Calculated properties

r2SCAN+rVV10 run on SnMgO2 (space group P21/m) finished: E_f = -2.01 eV atom⁻¹
PBE+D3(BJ) run on TaW2SnSe3S5 (space group P3m1) finished: E_f = -0.63 eV atom⁻¹
DFT-PBE run on Sr2TiSnO6 (space group Pmm2) (remark: doubtful: it includes the strain energy of another functional's geometry) finished: E_f = -2.63 eV atom⁻¹
PBE+U run on LaSmCr2O6 (space group Pmc21) finished: E_f = -3.18 eV atom⁻¹
rev-vdW-DF2 run on GeTe (space group P63mc) finished: E_f = 0.08 eV atom⁻¹; vs experiment: GeTe (R3m): formation enthalpy -7.8 kcal/mol (298 K)
DFT-PBEsol run on Ba2TiZrO6 (space group Fm-3m) finished: E_f = -3.31 eV atom⁻¹
SevenNet-l3i5 (machine-learned potential) run on stannite-type Cu2HgSnS4 finished: E_f = -0.30 eV atom⁻¹
revPBE run on ordered WReS0.5Se3.5 (space group P3m1) (remark: doubtful: it includes the strain energy of another functional's geometry) finished: E_f = -0.26 eV atom⁻¹
PET-OMat-S (machine-learned potential) run on ZnCNi3 (space group Pm-3m) finished: E_f = -0.09 eV atom⁻¹
PET-OMat-S (machine-learned potential) run on SnSi9 (space group I-4) finished: E_f = 0.04 eV atom⁻¹
MACE-MPA-0 (machine-learned potential) run on NbV2Si6 (space group C222) finished: E_f = -0.50 eV atom⁻¹
PBEsol+D3(BJ) run on LiAg2Al (space group Pm-3m) (remark: doubtful: it includes the strain energy of another functional's geometry) finished: E_f = -0.21 eV atom⁻¹
DFT-PBEsol run on Sn2Si4CGe5 (space group P3m1) finished: E_f = 0.33 eV atom⁻¹
DFT-PBE run on Ta2Fe3Pd (space group P63/mmc) finished: E_f = -0.15 eV atom⁻¹
SevenNet-0+D3(BJ) (machine-learned potential) run on ordered CuIn0.5Al0.5O2 (space group Imm2) finished: E_f = -1.59 eV atom⁻¹
r2SCAN+rVV10 run on BN (space group F-43m) (remark: doubtful: it includes the strain energy of another functional's geometry) finished: E_f = -1.43 eV atom⁻¹; vs experiment: formation enthalpy -266.9 kJ/mol (powder, 298.15 K, fluorine bomb calorimetry)